First-principles data

## LiCo6Ge6 in P6/mmm
r²SCAN results
volume per atom: 12.6 Å3/atom
observed: volume = 13.12 Å³/atom (diffraction)

## ZrS in I41md
GFN1-xTB (tight binding) results
volume per atom: 19.9 Å3/atom
observed: ZrS (P4/nmm): volume = 19.88 Å³/atom (diffraction)

## ordered Cd₀.₈Hg₀.₂S₀.₈Se₀.₂ in Cm
GGA-PBEsol results
volume per atom: 25.5 Å3/atom

## Pd₅Sn in Cmme
GGA-PBEsol results
volume per atom: 15.3 Å3/atom